formula, symmetry, case, method, remark, result, experimental value
ScTiFe2O6, No. 146, -, MACE-MPA-0 (machine-learned potential), not the ground state, bulk modulus 159 GPa, -
Si2CGe, No. 186, "P-for-C substitution, 1 in 8", GGA-PBE, -, density of states within about 0.4 eV of the Fermi level 0.190 states/eV per atom, -
TiC2O6, No. 21, -, GGA-PBEsol, -, mean electron mass 1.94 electron masses, -
Ag8S3O, No. 216, -, SevenNet-l3i5+D3(BJ) (machine-learned potential), doubtful: the cell and its end members may not have kept one structure, energy of mixing from Ag2O and Ag2S in the Pn-3m structure 48.02 meV/atom, -
tetragonal WSi2, No. 139, "(110) surface, 9.1 Å film", GGA-PBE, -, work function 4.32 eV, WSi2 (I4/mmm): work function 4.7 eV (300 K)
ordered Mg0.5Cd0.25Zn0.25O, No. 25, "B-for-Zn substitution, 1 in 4", GGA-PBEsol, -, substitution energy 0.30 eV, -
Heusler LiAg2Sn, No. 225, "Hf-for-Sn substitution, 1 in 8", r²SCAN, -, substitution energy 1.74 eV, -
Ag2ZnO4, No. 141, "B-for-Zn substitution, 1 in 4", GGA-PBEsol, "doubtful: the moment doesn't fit the electron count, so bands are partly filled on this k-mesh", net spin moment of the cell 0.510 μB; largest spin moment on one atom 0.027 μB, -
monazite-type SrCrO4, -, "Y-for-Sr substitution, 1 in 4", GGA-PBE, -, net spin moment of the cell 0.999 μB; largest spin moment on one atom 0.463 μB, -
Bi2SSe2, No. 166, "2D slab, 1 layer", HSE06@PBE, -, electron affinity 4.80 eV, -
ordered Cd0.5Zn0.5O, No. 156, "(11-20) surface, 5.1 Å film", LDA, -, ionization potential 5.97 eV, -
anatase-type SnO2, No. 141, "(001) surface, 5.2 Å film", GGA-PBE, -, work function 6.33 eV, SnO2 (P42/mnm): work function 4.9 eV
InGa5P3Sb3, No. 8, -, WC, -, volume 25.4 Å³ per atom, -
ScPt3, -, "(111)-cut slab, about 9 Å thick", GGA-PBE, -, lattice constant a 5.661 Å; mean distance to the nearest neighbour 2.784 Å; height between the outermost atoms 6.967 Å, -
OsSe2, No. 58, "(010) surface, 8.9 Å film", GGA-PBEsol, -, mean distance to the nearest neighbour 2.398 Å; distance between the film's outermost nuclei 7.591 Å; shortest distance between two atoms 2.323 Å, -
K2La2ZrSn3O12, No. 107, -, SevenNet-0 (machine-learned potential), doubtful: the cell and its end members may not have kept one structure, energy of mixing from KLaSn2O6 and KLaZr2O6 in the P4/mmm structure -14.81 meV/atom, -
rutile-type RuO2, -, "(001) surface, 6.2 Å film", PBE+D2, -, calculated band gap 0.00 eV, "bulk RuO2 (P42/mnm): band gap 0 eV (a metal, no gap)"
Rb3Mn2Cl7, No. 139, -, GGA-PBE, -, largest spin moment on one atom 4.363 μB, "ordered moment 4.2 μB (Sr3Ti2O7 type, for Mn, along c, grown from the melt, neutron diffraction)"
high-temperature BaGeO3, -, -, SevenNet-0 (machine-learned potential), -, volume 17.8 Å³ per atom, -
Ga2AlBAs4, P3m1, "(11-20) surface, 5.8 Å film", PBE+D3(BJ), -, ionization potential 5.05 eV, -
wurtzite ZnTe, P63mc, "(11-20) surface, 8.7 Å film", GGA-PBE, -, electron affinity 3.41 eV, "ZnTe (cubic, F-43m): electron affinity 3.53 eV (298 K)"
ZrTiNbN3, No. 44, "(010) surface, 6.6 Å film", GGA-PBEsol, -, work function 2.71 eV, -
MoCoAl2, No. 123, "Rh-for-Mo substitution, 1 in 8", GGA-PBE, -, lattice constant a 2.862 Å; lattice constant c 6.536 Å; mean distance from the doped site to its 12 nearest neighbours 2.805 Å; change in volume per atom -0.551 %, -
K2Na2PCl, Pmn21, -, PET-OMat-S (machine-learned potential), -, shear modulus (Hill average) 6.70 GPa; Young's modulus (Hill average) 17.21 GPa; Poisson's ratio (Hill average) 0.285; longitudinal speed of sound in a polycrystal 3.540 km/s; transverse speed of sound in a polycrystal 1.941 km/s; elastic Debye temperature 208.1 K, -
KFe2As2, I4/mmm, -, GGA-PBE, -, lattice constant a 3.731 Å; lattice constant c 14.28 Å; density 5.021 g/cm³; mean distance to the nearest neighbour 2.555 Å; shortest distance between two atoms 2.342 Å, "a = 3.841, c = 13.837 Å (ThCr2Si2-type tetragonal (122-type), powder)"
ordered W0.5Mo0.5, No. 65, "(100) surface, 9.5 Å film", GGA-PBE, -, density of states within about 0.2 eV of the Fermi level 1.040 states/eV per atom, -
CaBr2, -, sheet, PBE+D3(BJ), -, ionization potential 7.94 eV, -
bcc Fe, No. 229, "Mn at a substitutional site, 1 in 32", GGA-PBE, -, density of states within about 0.4 eV of the Fermi level 0.936 states/eV per atom; spin polarisation near the Fermi level 34.69 %; net spin moment of the cell 67.84 μB; largest spin moment on one atom 2.397 μB, -
ordered In0.5Ga0.5AlO3, No. 8, "neutral Al vacancy defect (6-fold site), 30-atom cell, from the pure elements", GGA-PBE, doubtful: it includes the strain energy of another functional's geometry, defect formation energy 11.76 eV, -
SnMoS2Se2, Pm, "sheet, 1 layer", PBE+D3(BJ), -, cleavage energy 0.50 J/m², -
alpha-CdSO4, -, "(100) surface, 9.8 Å film", PBE+D3, -, ionization potential 7.62 eV, -
VO2(B), No. 12, "(001) surface, 18.5 Å film", r2SCAN+D3(BJ)-ATM, doubtful: it includes the strain energy of another functional's geometry, surface energy 0.75 J/m², -